BaScSiF (space group P4/nmm), -1.5% biaxial strain in the (100) plane; HISS (remark: doubtful: the k-points may have missed a band edge, or a crossing of bands); calculated direct gap E_g,dir 1.594 eV
Cd4 S2 Se3 Zn1 (space group No. 160); r2SCAN+D3(BJ)-ATM; average electron effective mass 0.12 m₀
Br5 Ca1 Cl1 Mn1 (space group No. 1); rVV10; largest single-site spin moment (m_max) 2.913 μB
WZn7 (space group Fm-3m); DFT-PBEsol; average DOS within approximately ±0.2 eV of the Fermi level 0.264 states/eV per atom; Hill-averaged shear modulus G_H 54.38 GPa; VRH Young's modulus 142.6 GPa; C11 169.5 GPa; C12 104.3 GPa; C44 76.63 GPa
WGe2 (space group I4/mmm); DFT-r2SCAN; V/N 15.1 Å^3/atom
Sr-Pt compound SrPt₅ (space group No. 191); DFT-HSE06; V/N 18.6 Å^3/atom [experimental value: volume = 18.35 Å³/atom (diffraction)]
lanthanum copper silicide (LaCu₂Si₃) (space group No. 191); HSEsol; frequency of the lowest Γ-point optical mode (negative values denote imaginary frequencies) 109.5 cm-1
Se4 Sn3 Te2 (space group No. 156), external pressure of 1 GPa; r2SCAN+D3(BJ); change in cell volume -3.150 %